{"formula": "perite (BiPbO2Cl)", "case": "+4.5% shear strain between [010] and [001]", "xc": "GGA-PBE", "calculated E_g^dir [eV]": 2.145, "measured": "BiPbO2Cl (Cmcm): optical gap 2.45 eV (at an unstated temperature, by diffuse reflectance, on a powder)"}
{"formula": "AlBN2", "sg": "P-6m2", "xc": "GGA-PBE", "calculated E_g^dir [eV]": 2.965}
{"formula": "anatase TiO2", "case": "+1.6% biaxial strain in the (100) plane", "xc": "GGA-PBE", "calculated E_g^dir [eV]": 2.384, "measured": "unstrained TiO2 (anatase, I41/amd): smallest direct gap 3.98 eV (experiment quoted from earlier work)"}
{"formula": "TaAu3Se3S", "sg": "R3m", "xc": "PBE0@PBE", "calculated E_g^dir [eV]": 2.336}
{"formula": "ordered Mg0.2Cd0.8O", "sg": "Cm", "case": "-1% uniaxial strain along [010]", "xc": "HSE03", "calculated E_g^dir [eV]": 1.275}
{"formula": "SnHfPb2O6", "sg": "P4mm", "xc": "rSCAN", "calculated E_g^dir [eV]": 3.082}
{"formula": "Ga2InAs3", "sg": "C2221", "xc": "GGA-PBEsol", "remark": "doubtful: the gap is so narrow that the bands may be crossed or inverted", "calculated E_g^dir [eV]": 0.056}
{"formula": "Li2KBN2", "sg": "I4/mmm", "xc": "r²SCAN", "calculated E_g^dir [eV]": 4.403}
{"formula": "HfTiO4", "sg": "P-421m", "case": "-1% uniaxial strain along [100]", "xc": "r²SCAN", "calculated E_g^dir [eV]": 2.810}
{"formula": "ordered GaP0.5As0.5", "sg": "P-4m2", "xc": "GGA-PBE", "calculated E_g^dir [eV]": 0.799, "measured": "GaP0.5As0.5 (alloy, F-43m): smallest direct gap 2.04 eV (polycrystal, 1e+17 carriers per cm³, 300 K, electroreflectance)"}
{"formula": "zinc blende CuBr", "xc": "GW (G₀W₀@PBE)", "calculated E_g^dir [eV]": 1.315, "measured": "band gap 2.91 eV (γ, 298 K, direct)"}
{"formula": "ordered NaTa0.5Nb0.5O3", "sg": "Pm", "xc": "PBE0@PBE", "calculated E_g^dir [eV]": 4.848}
{"formula": "CaPbZrTiO6", "sg": "Pmm2", "xc": "HSE03", "calculated E_g^dir [eV]": 4.391}
{"formula": "ordered LiTa0.5Nb0.5O3", "sg": "R3", "xc": "HSE06+D3(BJ)", "calculated E_g^dir [eV]": 5.055}
{"formula": "4H-Si", "sg": "P63/mmc", "xc": "HSE06@PBE", "calculated E_g^dir [eV]": 1.936, "measured": "Si (diamond, Fd-3m): smallest direct gap 3.35 eV (0 K, at zone centre)"}
{"formula": "GaInScN3", "sg": "Imm2", "case": "+1.2% biaxial strain in the (001) plane", "xc": "B3LYP", "calculated E_g^dir [eV]": 2.975}